DFT results

Q: What does r2SCAN meta-GGA give for příbramite (CuSbSe2) in Pnma (remark: doubtful)?
A: The κl,avg (300 K) is 1.528 W/m·K and the average κL at 300 K (isotopically pure) is 1.533 W/m·K.
When it is measured, the thermal conductivity is 1.49 W/(m K) (300 K).

Q: What does PET-OMAD-S+D3(BJ) (machine-learned potential) give for BiSb3S6 in #8 (1 GPa)?
A: The lowest Γ-point phonon frequency excluding acoustic modes (imaginary reported as negative) is 52.15 1/cm.

Task: estimate the HSE06 hybrid DFT result for CdAs2 in I4122.
Answer: lattice parameter a 8.062 Å, c lattice constant 4.706 Å, ρ 5.694 g/cc, average distance from each atom to its closest neighbor 2.532 Å, smallest first-neighbour distance of cadmium 2.727 Å and maximum distance from Cd to its first-shell neighbors 2.727 Å
In the lab, it shows a = 7.954, c = 4.678 Å (tetragonal, 300 K) and a density of 5.86 g/cm³ (293 K).

Q: What does WC give for AgRb2AsF6 in #225?
A: The computed E_gap is 2.17 eV.

Q: What does rVV10 give for Pt4S2Se5Te in #156 ((0001) in-plane biaxial strain of +1.5%)?
A: The electronic density of states near the Fermi level (within about 0.4 eV) is 0.317 states/eV per atom, the energy difference ΔE with respect to the unstrained lattice is 4.575 meV atom⁻¹ and the direction-averaged in-plane stress σip (positive for tension) is 2.224 GPa.

Task: estimate the r2SCAN meta-GGA result for CuMoZrHf in #99.
Answer: electron-phonon resistivity at 300 K 29.0 μΩ·cm

Task: estimate the r2SCAN meta-GGA result for Cu2Co2NiTa in #44.
Answer: ρ 11.13 g/cc, average distance from each atom to its closest neighbor 2.439 Å, lattice parameter a 4.592 Å, lattice parameter b 4.703 Å, c lattice constant 6.696 Å and mean bond length at the Cu site for 6-fold coordination 2.348 Å

Q: What does TM give for GaAlZn3CdNa2S8 in #1 (lattice parameters set to Ag2CdZn3AlGaS8 values)?
A: The computed E_gap is 2.74 eV.

Q: What does rVV10 give for SbSeS in #8?
A: The electron effective mass is 0.21 m0.

Task: estimate the DFT (PBEsol) result for SrKSb in #216.
Answer: heat of formation -0.71 eV per atom

Task: estimate the DD-RSH-CAM result for LaAsO4 in #141 (lattice parameters set to InAsO4 values).
Answer: computed E_gap 9.03 eV

Task: estimate the PET-OMat-S (machine-learned potential) result for ZnGa2GeN4 in I-42m.
Answer: heat of formation -0.38 eV per atom

Q: What does DFT (PBEsol) give for Mn3Si in P63/mmc (remark: not the ground state)?
A: The c13 is 116.8 GPa, the c33 is 425.6 GPa, the c44 is 52.14 GPa, the largest on-site spin moment is 1.312 μB, the Poisson's ratio from the Hill-averaged bulk and shear moduli is 0.354 and the aggregate compressional wave velocity VP is 6.198 km/s.
In the lab, Mn3Si (D0_3, Fm-3m) shows an ordered moment of 0.19 μB (for Mn, 4.2 K, B/D sites).

Task: estimate the HSE06 hybrid DFT result for V3TaC4 in #221.
Answer: lowest Γ-point phonon frequency excluding acoustic modes (imaginary reported as negative) 205.4 1/cm

Task: estimate the HSE06 hybrid DFT result for GaCdSbSe in #160 ((0001) in-plane biaxial strain of -2%).
Answer: lattice parameter a 4.248 Å, c lattice constant 21.60 Å, ρ 5.649 g/cc, average distance from each atom to its closest neighbor 2.551 Å, smallest first-neighbour distance of antimony 2.611 Å and maximum distance from Sb to its first-shell neighbors 2.789 Å

Q: What does MS1 give for Cd2SSe in #160 ((0001) in-plane biaxial strain of -1.5%)?
A: The atomic volume is 27.0 Å3/atom.

Q: What does rVV10 give for Ga2Si4O11 in P-1?
A: The shear modulus (VRH average) is 30.86 GPa, the Hill-averaged Young's modulus is 79.71 GPa and the Poisson's ratio from the Hill-averaged bulk and shear moduli is 0.291.

Task: estimate the DFT (PBEsol) result for CaRb2BrClI2 in #71.
Answer: heat of formation -1.95 eV per atom

Q: What does DFT (PBEsol) give for HfCuTlSe3 in #63?
A: The atomic volume is 22.6 Å3/atom.

Task: estimate the DD-RSH-CAM+SOC result for Li3NaCl2I2 in #5.
Answer: computed lowest direct band-gap energy E_dir 6.708 eV

Task: estimate the r2SCAN meta-GGA result for Be2SnZn2Se5 in Imm2.
Answer: electron effective mass 0.52 m0

Task: estimate the DFT-LDA result for SnZr2S5Te in #1.
Answer: atomic volume 23.3 Å3/atom

Task: estimate the r²SCAN+D3(BJ)-ATM result for Cs3HF2 in #164.
Answer: computed E_gap 3.60 eV

Task: estimate the PET-MAD-S 1.6 (machine-learned potential) result for vacancy-ordered double perovskite Cs2TeI6.
Answer: atomic volume 46.2 Å3/atom